lithium monophosphide (LiP) [P21/c], point defect Sn_P (4-fold site), sublattice concentration 1/32; r²SCAN; total spin magnetic moment of the cell 1 Bohr magnetons; maximum local spin moment 0.163 Bohr magnetons
Ca2LuSbO6 [R-3], (11-20) surface, 11.4 Å film; r2SCAN+D4 (remark: doubtful: it includes the strain energy of another functional's geometry); specific surface energy 1.47 J/m^2
ordered YSc2.5In0.5N4 [C2/m], point defect Vac_Sc⁰ (site 3 of 3), 32-site supercell, all Δμ = 0 relative to the elemental phases; optB88-vdW (remark: doubtful: it includes the strain energy of another functional's geometry); energy of formation 9.27 eV
Ta2VRu5 [Pbam], (100) surface, 8.0 Å film; r2SCAN+SOC; average DOS within approximately ±0.2 eV of the Fermi level 0.775 states/eV per atom
(110)-oriented ordered Mg0.5Zn0.5Ag surface [Fm-3m], thickness t = 11.3 Å; PBEsol; average DOS within approximately ±0.2 eV of the Fermi level 0.381 states/eV per atom
(001)-oriented MgAgF4 surface [P21/c], thickness t = 5.4 Å; HSE06 (remark: doubtful: it includes the strain energy of another functional's geometry); specific surface energy 0.41 J/m^2
indium orthotantalate (InTaO4) [C2/m]; r²SCAN; cell volume per atom 14.2 A^3/atom; vs expt.: InTaO4 (P2/c): volume = 11.98 Å³/atom (diffraction)
ScAlGa2Nb4O16 [P1]; PBEsol; formation energy per atom -2.74 eV/atom
Ca2Ir3PtSi4 [C222], point defect Al_Si (site 2 of 3), sublattice concentration 1/12; HSE06; energy of substitution -0.12 eV
Na2BSO4F3 [P-1], point defect N_O (site 2 of 4), 12.5% N doping; HISS; calculated energy of the lowest unoccupied state relative to the highest occupied state 4.319 eV; total spin magnetic moment of the cell 1 Bohr magnetons; maximum local spin moment 0.541 Bohr magnetons
CuRe2Co3Si3 [Amm2]; PBEsol; average DOS within approximately ±0.4 eV of the Fermi level 0.923 states/eV per atom
zinc-blende boron monophosphide, point defect Fe_B, sublattice concentration 1/27; PBEsol; energy of substitution 2.59 eV
(110)-oriented Mn2Fe3Pd3Ni2 surface [P4mm], thickness t = 7.6 Å; r²SCAN (remark: not the ground state); specific surface energy 1.75 J/m^2
Nb2CrCo [P4/mmm]; BEEF-vdW; cell volume per atom 14.6 A^3/atom
silicon monotelluride (SiTe) [Cmc21], 2D sheet, 3 layers thick; LDA; CBM depth below vacuum 3.98 eV
TiIrAu [C2/m], (100) surface, 8.7 Å film; optB88-vdW (remark: doubtful: it includes the strain energy of another functional's geometry); specific surface energy 2.10 J/m^2
Ba2NbSnO6 [Fm-3m]; HSE06 (remark: doubtful: it includes the strain energy of another functional's geometry); formation energy per atom -2.56 eV/atom
Fr2Ag2HfSe4 [C2], point defect Pt_Ag (site 1 of 2), sublattice concentration 1/8; HSE06 (remark: doubtful); calculated largest energy gap near the Fermi level 1.286 eV
SrZn2O3 [Immm]; PBEsol0+SOC; calculated largest energy gap near the Fermi level 3.733 eV; calculated energy of the lowest unoccupied state relative to the highest occupied state 3.733 eV
(100)-oriented Rb2PdH4 surface [P42/mnm], thickness t = 8.7 Å; BEEF-vdW (remark: doubtful: it includes the strain energy of another functional's geometry); specific surface energy 0.24 J/m^2
(11-20)-oriented TiPt3Si6 surface [P3m1], thickness t = 7.6 Å; r2SCAN+SOC; average DOS within approximately ±0.2 eV of the Fermi level 0.411 states/eV per atom
Ba2MgO3 [C2/c], point defect S_O (site 1 of 4), sublattice concentration 1/12; PBEsol; energy of substitution 2.38 eV
Cr2Co5NiS8 [I-4m2]; PBEsol+DMFT; largest screened d-shell local moment in the paramagnetic phase 0.516 Bohr magnetons; instantaneous d-shell moment (maximum over sites) 1.929 Bohr magnetons; m*/m_band 1.601
beta-MoB2 [R-3m]; PBEsol+DMFT; largest screened d-shell local moment in the paramagnetic phase 0.060 Bohr magnetons; instantaneous d-shell moment (maximum over sites) 1.720 Bohr magnetons